Computed values

compound  space group  system  theory  remark  result  measured
Ga2Al2GeO8  Cm  uniaxially strained by +2% along [001]  DFT (PBEsol)  -  a-axis lattice constant 11.96 angstrom; unit-cell parameter b 2.958 angstrom; length of lattice vector c 9.483 angstrom; calculated density 4.789 g/cc; average nearest-neighbor distance 1.834 angstrom; shortest O nearest-neighbour distance 1.767 angstrom  -
ZnO  F-43m  -  PBEsol+U  -  bulk modulus K 152 GPa  ZnO (zincite, P63mc): bulk modulus = 139.4 GPa (polycrystal, 298 K, adiabatic, 99% dense, ultrasonic interferometry)
BaTiS3 (barium titanium trisulfide)  Amm2  -  DFT (PBE)  -  formation energy -1.63 eV per atom  -
ordered Nb3In0.5Ga0.5  Pm-3  at the lattice parameters of Nb6InSn  DFT (PBEsol)  -  computed energy gap 0.00 eV  -
Dy3Ni3P4  I-43d  -  DFT (PBE)  4f levels left out  computed E_CBM − E_VBM over the mesh k-points only (may exceed the true Eg, taken as 0 if below 0.1 eV) 0.00 eV  -
wurtzite indium(III) antimonide  -  -  DFT-LDA  -  average volume per atom 34.0 Å³ per atom  InSb (F-43m): volume = 34.12 Å³/atom (diffraction)
Ti3Ta3Al2C4  P3m1  -  DFT (r2SCAN)  -  formation energy -0.82 eV per atom  -
ordered Sn0.5Ge0.5Sb2Te4  C2/m  -  DFT (PBE)  -  average volume per atom 31.1 Å³ per atom  -